Simulation summary

| crystal | symmetry | system | functional | remark | calculated widest band gap in the vicinity of the Fermi level [eV] | calculated gap between the highest occupied and lowest unoccupied levels [eV] | measured |
|---|---|---|---|---|---|---|---|
| monoclinic In2GaAl3N6 | Cm | - | HSE06+D4 | - | 2.811 | 2.811 | - |
| orthorhombic MgZnO2 | Pmn21 | neutral Mg vacancy (V_Mg), calculated in a cell of 32 atoms | DFT-PBE | - | 2.005 | 0.000 | MgZnO2 (alloy, P63mc): band gap 4.5 eV (film) |
| monoclinic Sc2S3 | C2/m | - | optB88-vdW | - | 0.805 | 0.805 | Sc2S3 (Fddd): band gap 2.8 eV |
| trigonal MgZn3S4 | P3m1 | neutral S vacancy (V_S) (site 1 of 4), calculated in a cell of 32 atoms | DFT-PBE | - | 1.837 | 1.837 | Zn0.75Mg0.25S (alloy, P63mc): band gap 3.95 eV (film, 300 K, optical transmission) |
| monoclinic Sn2Ge2SSe3 | Pm | As at the Se position (As_Se) (site 1 of 3), 8.33% As-doped | rev-vdW-DF2 | - | 0.303 | 0.000 | - |
| zinc-blende CdSe | F-43m | neutral Cd interstitial, 32-atom cell | DFT (LDA) | - | 0.705 | 0.705 | undoped CdSe (sphalerite, F-43m): band gap 1.7 eV (300 K, direct) |
| HgCd2S2Se | P3m1 | - | DFT-HSE06 | - | 0.853 | 0.853 | - |
| rhombohedral GeSb2Te4 | R3m | neutral Te vacancy (V_Te) (next to 3 Sb), calculated in a cell of 28 atoms | B3LYP | doubtful | 0.675 | 0.675 | - |